At the PBE0 level, tetragonal tin silicide (Sn3Si) [P-4m2, #115] shows a calculated bandgap energy of 0.00 eV. According to DFT-PBE, Au [Fm-3m] (-1.6% uniaxial strain along [001]) has a calculated bandgap energy of 0.00 eV. Experiment gives unstrained Au (Fm-3m) a band gap of 0 eV (a metal, no gap). At the rSCAN level, hexagonal chromium tungsten nitride (Cr2W3N5) [P-6m2, #187] shows a calculated bandgap energy of 0.00 eV. According to GW (G0W0@PBE), cubic barium titanium oxide (uniaxial [111] strain of -1%) has a calculated bandgap energy of 2.89 eV. Experimentally, unstrained BaTiO3 (Pm-3m) has a band gap of 3.41 eV (thermal gap from high-temperature equilibrium conductivity (above 600 C), conductivity minimum vs PO2).